According to MACE-MPA-0 (machine-learned potential), B3Al3As3Bi2Sb in Cm has an enthalpy of formation of 0.1 eV per atom. According to PBE, Mg5ZnS6 in Cmmm has a mean atomic volume of 18 Å3/atom. According to PBEsol, Sr₂PbSnO₆ (strontium lead tin oxide) in P4/mmm (remark: doubtful) has a near-Fermi-level density of states (DOS, window half-width ≈ 0.2 eV) of 0.024 states/eV per atom. According to LDA, gamma-Zn₃P₂O₈ (+1% uniaxial strain along [010]) has a hole conductivity effective mass (directional harmonic mean) of 2.101 m₀. At the LDA level, the Nb-Co-Ag compound Nb₂Co₃Ag in R-3m (remark: doubtful) shows an enthalpy of formation of 0.1 eV per atom. At the PET-OMat-S (machine-learned potential) level, Cs₂AgAlBr₆ (cesium silver aluminum bromide) in Fm-3m shows a polycrystalline shear modulus in the Voigt-Reuss-Hill approximation of 5.85 GPa, a VRH Young's modulus of 16.11 GPa, an elastic stiffness coefficient c11 of 25.25 GPa, an elastic stiffness coefficient c12 of 20.28 GPa, an elastic stiffness coefficient c44 of 10.23 GPa and a Voigt-Reuss-Hill Poisson ratio ν_VRH of 0.378. In experiments on unstrained CeSb (field-aligned paramagnetic phase above the 1/3 plateau, Fm-3m), the saturation moment per atom is 1 μB (single crystal, SQUID magnetometry). At the PBEsol level, CeSb in Fm-3m (+2% biaxial strain in the (001) plane) shows a net magnetic moment μ of 0.4 μB/atom. At the PET-OMat-S (machine-learned potential) level, the Li-Sr compound Li₄Sr in P6₃/mmc (-2.4% uniaxial strain along [0001]) shows a strain energy E_s of 0.893 meV atom⁻¹ and an axial stress under uniaxial loading (tensile positive) of -0.435 GPa. At the PBE level, CoNiSi₄ (cobalt nickel silicide) in P4/mmm shows a crystal density of 4.895 g cm⁻³ and an average nearest-neighbour interatomic distance of 2.322 Å. At the PBE level, a sheet of VSnSe3S shows a net magnetic moment μ of 0.1 μB/atom. At the r2SCAN level, an isolated sheet of ordered MoS₀.₅Se₁.₅ (+2% uniaxial strain in its plane, at right angles to a shortest lattice vector) (remark: doubtful) shows an electron affinity of 3.9 eV. According to optB88-vdW, BaSrZr2O6 in P4/mmm (+3.6% shear strain between [100] and [001]) (remark: doubtful: the result may have an error that comes from the set-up or the analysis) has an electron effective mass of 0.47 m₀. At the PBE level, Al₂AsBi in P3m1 shows a compression modulus of 49 GPa. At the PET-OMAD-S+D3(BJ) (machine-learned potential) level, TiSnS₃Se in P3m1 shows an elastic stiffness coefficient c44 of 18.54 GPa. According to r2SCAN, an isolated sheet of FeSe (iron selenide) (remark: doubtful) has a work function of 4.5 eV. At the PBE+D3(BJ) level, ordered NbS₀.₇₅Se₀.₇₅Te₀.₅ in P3m1 shows an enthalpy of formation of -0.9 eV per atom. At the optB88-vdW level, Hf2PdCoSi4 in Pm (at 3 GPa) shows a calculated band gap of 0.0 eV. In the lab, unstrained BN (F-43m) shows a volume of 5.91 Å³/atom (diffraction). According to rev-vdW-DF2, BN in Fmm2 (-2.4% biaxial strain in the (010) plane) has a mean atomic volume of 9 Å3/atom. According to PBE, CsAu₃Se₂ (cesium gold selenide) in P-3m1 (on the lattice of CsAu3S2) has a hole conductivity effective mass (directional harmonic mean) of 0.603 m₀. According to HSE06@PBE, PbSi₄C₇ in P-6 (+0.75% uniaxial strain along [1-100]) has a calculated direct gap E_g,dir of 0.707 eV. According to PBE, CsRbGeI₆ in F-43m has a mean atomic volume of 45 Å3/atom. At the PBEsol level, the Ta-Ti-Ir compound TaTiIr₄ in F-43m shows a near-Fermi-level density of states (DOS, window half-width ≈ 0.2 eV) of 1.296 states/eV per atom. According to PBE, Fe4Ni in R-3m has a mean atomic volume of 12 Å3/atom. As measured, unstrained ZnSe (phase not stated) has a hole mass of 0.6 m_e (300 K, zincblende and wurtzite not distinguished). At the PBE level, wurtzite ZnSe in P63mc (+1.5% biaxial strain in the (0001) plane) shows a hole conductivity effective mass (directional harmonic mean) of 0.231 m₀, a strain energy E_s of 3.280 meV atom⁻¹ and a mean in-plane normal stress in the tension-positive convention of 1.638 GPa. According to PET-MAD-S 1.6 (machine-learned potential), LaLuAl₂O₆ (lanthanum lutetium aluminum oxide) in R32 (+2.4% biaxial strain in the (0001) plane) has a mean atomic volume of 11 Å3/atom. In experiments on unstrained AlAs (zincblende, F-43m), the smallest direct gap is 3.02 eV (300 K). At the GW (G0W0@LDA) level, WZ AlAs (+3% biaxial strain in the (0001) plane, other dimensions held) shows a calculated direct gap E_g,dir of 1.746 eV. At the PBE level, Ni₆Sn₄C (nickel tin carbide) in P6₃/mmc shows a calculated band gap on the k-point mesh, which may exceed the true gap (0 if below 0.1 eV) of 0.00 eV. At the SevenNet-0 (machine-learned potential) level, ordered PdNiSi₀.₅Ge₁.₅ in Pm (-3% biaxial strain in the (001) plane, other dimensions held) shows a strain energy E_s of 28.93 meV atom⁻¹ and a mean in-plane normal stress in the tension-positive convention of -11.30 GPa. According to PBE+D3(BJ), ordered GaTe₀.₅Se₀.₅ in P-3m1 (-2% biaxial strain in the (0001) plane) has a strain component in the direction normal to (0001) of 1.107 %. At the PET-OMat-S+D3(BJ) (machine-learned potential) level, ordered Ge₀.₂Si₀.₈C in I-4m2 (+1.2% uniaxial strain along [110]) shows a mean atomic volume of 11 Å3/atom. According to PBE, Au₂SiP₂ in Cmcm (remark: without LO-TO splitting) has a top zone-centre optical mode of 550 cm⁻¹. In experiments on Cs2NaInF6 (Fm-3m), the volume is 17.65 Å³/atom (diffraction). According to PBE, elpasolite Cs₂NaInF₆ has a mean atomic volume of 19 Å3/atom.